First-principles data

According to MACE-MPA-0 (machine-learned potential), CuNiSnSe4 [Imma] has a volume per atom of 22 A^3/atom.
According to PET-OMat-S (machine-learned potential), Hf7AlC2N2 [Pmm2] has a volume per atom of 15 A^3/atom.
At the HSE06 level, CoGaAl2 [Cmcm] ((010)-plane biaxial strain: -3%) shows a volume per atom of 13 A^3/atom.
According to r²SCAN, MnPd8 [I4/mmm] (ferromagnetic order) (remark: doubtful) has a volume per atom of 15 A^3/atom.
According to r²SCAN, Bi2TeO6 [Aea2] (-1.5% biaxial strain in the (001) plane) has a volume per atom of 13 A^3/atom.
At the SevenNet-l3i5 (machine-learned potential) level, ZrMoGe4 [F222] shows a volume per atom of 17 A^3/atom.
According to MACE-MPA-0 (machine-learned potential), CoCuO4 [I4_1md] (P = 4 GPa) has a volume per atom of 9 A^3/atom.
According to LDA, CrMoO6 [P4/mmm] has a volume per atom of 12 A^3/atom.
At the r²SCAN level, Zn3STe2 [C222] (P2 site ordering) shows a volume per atom of 23 A^3/atom.
At the PET-OMat-S (machine-learned potential) level, TiMo3W2PtAl [Pm] shows a volume per atom of 16 A^3/atom.
At the PBEsol level, Sc2MnGa [P4/mmm] shows a volume per atom of 17 A^3/atom.
According to PBEsol, InGaB2Sb4 [P1] has a volume per atom of 24 A^3/atom.
At the r²SCAN level, CmO2 [Fm-3m] shows a volume per atom of 13 A^3/atom.
According to PBEsol, WSi2 [Pnma] ((001)-plane biaxial strain: +0.8%) has a volume per atom of 14 A^3/atom. As measured, unstrained WSi2 (I4/mmm) has a volume of 13.48 Å³/atom (diffraction).
According to HSE06, BeMg2SeTe2 [Imm2] has a volume per atom of 27 A^3/atom.
At the PET-OMAD-S (machine-learned potential) level, IrSn [R-3m] shows a volume per atom of 18 A^3/atom. In experiments on IrSn (P63/mmc), the volume is 19.05 Å³/atom (diffraction).
At the HSE06 level, Zr4PdNi [I422] shows a volume per atom of 19 A^3/atom.
According to r2SCAN+D3(BJ), InSbSSe2 [P3m1] has a volume per atom of 25 A^3/atom.
According to PBEsol, Li2Nb2SeTe3 [P3m1] (P = 4 GPa) has a volume per atom of 20 A^3/atom.
According to HSE06, Pd3Cu2 [R-3m] has a volume per atom of 14 A^3/atom.
According to vdW-DF-cx, SnSe2 [R-3m] has a volume per atom of 27 A^3/atom. In the lab, SnSe2 (P-3m1) shows a volume of 25.64 Å³/atom (diffraction).
At the r2SCAN+SOC level, Ta8In [I4/mmm] shows a volume per atom of 18 A^3/atom.
According to r²SCAN, InGa6N7 [R3] has a volume per atom of 12 A^3/atom.
At the AM05+U level, Sr3PbO4 [Pm-3m] shows a volume per atom of 17 A^3/atom.